{"compound": "Ba2NiWO6", "space_group": "Fm-3m", "method": "spin-polarised G0W0 from HSE06", "HSE06+G0W0 offset of the lowest empty d level above the conduction band minimum [eV]": 0.00}
{"compound": "titanium rhodium antimonide (Ti5RhSb2)", "space_group": "I4/mcm", "method": "DFT-r2SCAN", "atomic volume [Å³/atom]": 17.9, "measured": "volume 18.26 Å³/atom (diffraction)"}